Simulation summary

Within r²SCAN, tetragonal BaYCu<sub>2</sub>O<sub>5</sub> [P4/mmm, #123] is found to have a V/N of 12.4 Å^3/atom.

Within r2SCAN+U, monoclinic Cu<sub>2</sub>Fe<sub>3</sub>F<sub>10</sub> [C2/m, #12] is found to have a V/N of 12.0 Å^3/atom.

Within r2SCAN+rVV10, Na3TaS4 [P-43m] is found to have a formation energy per atom of -1.23 eV per atom.

tetragonal Mn<sub>2</sub>MoO<sub>5</sub> [I4<sub>1</sub>/amd, #141] was studied in a study of an altermagnet's splitting in HSE06 (with r2SCAN's k-mesh correction) (remark: from a coarse k-mesh), where its average altermagnetic splitting ⟨ΔE⟩ from HSE06 equals 0.049 eV.

Within r2SCAN+rVV10, tetragonal KCuZnS<sub>2</sub> [I-4m2, #119] is found to have a formation energy per atom of -0.91 eV per atom.

GdOF [P63/m] was studied in r²SCAN, where its formation energy per atom equals -3.92 eV per atom. When GdOF (R-3m) is measured, the formation enthalpy is -1201 kJ/mol (powder, 298 K, oxide melt drop solution calorimetry).

tetragonal NiRu<sub>2</sub>B<sub>2</sub> [P4/mbm, #127] was studied in r²SCAN, where its V/N equals 9.6 Å^3/atom.

Within PBEsol+DMFT at 600 K, paramagnetic, cubic PbCrO<sub>3</sub> [Pm-3m, #221] is found to have a m*/m<sub>band</sub> (DMFT) of 3.4, a DMFT electronic specific heat coefficient per formula unit of 27.5 mJ/(mol K²), a max. local √⟨m_z²⟩ (DMFT) of 2.34 μ_B, a largest dynamically screened local magnetic moment along a single axis in the paramagnetic phase (DMFT) of 1.8 μ_B and a PM-state E<sub>gap</sub> (DMFT) of 0.0 eV.

Within r²SCAN, orthorhombic potassium cyanate [Ima2, #46] is found to have a density ρ of 2.11 g/cm3 and a cohesive energy E<sub>c</sub> of 5.11 eV per atom.

monoclinic Cs<sub>2</sub>RbI<sub>3</sub> [C2/m, #12] was studied in HSEsol, where its net spin moment equals 0.00 μB/atom.

Within diffusion Monte Carlo on cohesion (with LDA's fixed nodes, against r2SCAN+rVV10), Ba2AsI [R-3m] is found to have a diffusion Monte Carlo correction to the cohesive energy of -0.20 eV per atom.

Within r²SCAN, rhombohedral Ba<sub>2</sub>Mg<sub>14</sub>Pt<sub>3</sub> [R-3m, #166] is found to have a V/N of 22.6 Å^3/atom.

orthorhombic arsenic(III) oxide [Pnma, #62] (no spin) was studied in r²SCAN, where its V/N equals 15.7 Å^3/atom. In the lab, As2O3 (P21/c) shows a volume of 16.34 Å³/atom (298 K, diffraction).

Within GGA-PBE, cubic Ti<sub>3</sub>SnB [Pm-3m, #221] is found to have a net spin moment of 0.00 μB/atom.

Within r²SCAN, D019 WCo<sub>3</sub> [P6<sub>3</sub>/mmc, #194] is found to have a V/N of 11.5 Å^3/atom. In experiments on it, the volume is 11.69 Å³/atom (diffraction).

Within PBE force theorem, Monte Carlo, NaCr5Se8 [C2/m] (transition: Curie) is found to have a Curie temperature from the magnetic force theorem of 237 K.